Computed values

With r²SCAN+SOC, we obtain for AlHf3 in Pm-3n a formation energy of -0.16 eV per atom.
With mBEEF, we obtain for V4NiGaC2 in P-6m2 a calculated band gap of 0.00 eV.
Calculations on Sn2MnMo3C2 in P3m1 with r2SCAN yield a volume of 14.7 Å³ per atom.
With PBEsol, we obtain for SnCaSr2O in P4/mmm a lowest optical phonon at the zone centre (negative if imaginary) of 83.14 cm⁻¹.
With r2SCAN, we obtain for SrO2 in I4/mmm (at a pressure of 3 GPa) a volume of 13.6 Å³ per atom. In the lab, SrO2 (I4/mmm) at ambient pressure shows a volume of 13.76 Å³/atom (diffraction).
Calculations on MgCd2Zn2O5 in I-4m2 (+1.6% biaxial strain in the (001) plane, other dimensions held) with PBEsol yield a calculated band gap of 0.36 eV.
Calculations on Co2O3 in Cmcm with r2SCAN (remark: not the ground state; doubtful) yield a density of states within about 0.2 eV of the Fermi level of 0.428 states/eV per atom.
Calculations on Ta2Si in I4/mcm (+0.8% [100] uniaxial strain) with PBEsol yield a density of states within about 0.2 eV of the Fermi level of 0.559 states/eV per atom, an energy relative to the unstrained cell of 0.678 meV/atom and a uniaxial stress, positive in tension of 1.867 GPa.
Calculations on Cr7Ru in I4/mmm with PBEsol (remark: doubtful) yield a reflectance at 589 nm of 66.62 %, a refractive index at 589 nm of 4.475, an extinction coefficient at 589 nm of 4.864, a refractive index at 193 nm of 0.895 and an extinction coefficient at 193 nm of 2.414.
Calculations on pyrite-type MgTe2 with rSCAN yield a calculated band gap of 1.40 eV.
Calculations on HfSc2ZnO6 in P-6m2 with SevenNet-l3i5 (machine-learned potential) yield a volume of 12.4 Å³ per atom.
Calculations on MoY2Pb3O9 in P-3m1 with B1WC yield a calculated band gap of 3.17 eV.
Calculations on RuTi6TeSe in P-62c with optB86b-vdW yield a density of states within about 0.4 eV of the Fermi level of 0.980 states/eV per atom.
With PBEsol, we obtain for In4AuPd2 in C2/m a formation energy of -0.35 eV per atom.
With PBEsol+DMFT, we obtain for Zn2NiIr2Zr3Mg in Amm2 a largest lasting moment of a d shell in the paramagnet of 0.027 μB, a largest instantaneous moment of a d shell of 0.905 μB and a mass enhancement of the quasiparticles of 1.024.
Calculations on cotunnite (PbCl2) (shear strain of +1.5% between the [010] and [100] directions) with GW (G₀W₀@HSE06) yield a calculated band gap of 5.67 eV. In the lab, PbCl2 (Pnma) shows a band gap of 4.86 eV (probably a direct gap, at an unstated temperature, from optical spectra, on microcrystals embedded in NaCl).
With r2SCAN, we obtain for ordered Mg0.6Cd0.4S0.4Te0.6 in Cm a formation energy of -0.99 eV per atom.
With HSE06+D3, we obtain for As4Te3S3 in Cm (+2.4% biaxial strain in the (001) plane) a longest distance from Te to its first shell of neighbours of 3.067 Å and a strain normal to the (001) plane of -1.584 %.
With SOGGA11, we obtain for Co3Pt5 in Cmmm (spins alternating (100) planes) a density of states within about 0.4 eV of the Fermi level of 1.494 states/eV per atom, a largest spin moment on one atom of 1.984 μB and an energy relative to the ferromagnetic start of 41.82 meV per Co atom.
With HSE06, we obtain for Gd3S2F4 in I4/mmm (-1.5% [001] uniaxial strain) a density of states within about 0.2 eV of the Fermi level of 0.172 states/eV per atom, a spin polarisation near the Fermi level of 56.84 %, a largest spin moment on one atom of 7.027 μB, an energy relative to the unstrained cell of 1.341 meV/atom and a uniaxial stress, positive in tension of -1.801 GPa.
With HSE06, we obtain for LaHgPb in P63mc (remark: without LO-TO splitting) a highest zone-center phonon of 129 cm⁻¹.
Calculations on MgCuGaTe3 in Cm with r2SCAN yield a shear modulus (Hill average) of 20.38 GPa, a Young's modulus (Hill average) of 53.45 GPa, a Poisson's ratio (Hill average) of 0.311, a longitudinal speed of sound in a polycrystal of 3.827 km/s and a transverse speed of sound in a polycrystal of 2.004 km/s.
With HSE12s, we obtain for B2SbAs in Cm (+2% [100] uniaxial strain) an electron effective mass of 0.29 electron masses.
With rev-vdW-DF2, we obtain for TiTeSe in P-3m1 a calculated band gap of 0.00 eV.
Calculations on Ga5NiMn4 in P4/mmm with WC yield a magnetic moment of 0.99 μB per atom.
Calculations on ordered Si0.5Sn0.5 in P3m1 with LDA yield a volume of 26.3 Å³ per atom.
Calculations on MgPd5Sn in P4/mmm with HISS yield a volume of 16.9 Å³ per atom.
With PBEsol+DMFT, we obtain for ZnAu2PdY4 in R-3m (uniaxial [11-20] strain of +2%, laterally clamped) a largest lasting moment of a d shell in the paramagnet of 0.015 μB, a largest instantaneous moment of a d shell of 0.726 μB and a mass enhancement of the quasiparticles of 1.001.
With GFN1-xTB (tight binding), we obtain for ordered Ge0.125Si0.875 in I-42m (remark: without LO-TO splitting) a highest zone-center phonon of 440 cm⁻¹.
With r²SCAN+D3(BJ), we obtain for C12H18Cd2Cl4N6S2 in P-1 a volume of 11.9 Å³ per atom. When C12H18Cd2Cl4N6S2 (P-1) is measured, the volume is 12.17 Å³/atom (150 K, diffraction).
With PBEsol, we obtain for SnPbTeSe in Pmm2 (-1.5% [100] uniaxial strain) an energy relative to the unstrained cell of 0.937 meV/atom and a uniaxial stress, positive in tension of -0.597 GPa.
With MACE-MPA-0 (machine-learned potential), we obtain for PbBa3O4 in Cmmm a lowest optical phonon at the zone centre (negative if imaginary) of -119.5 cm⁻¹.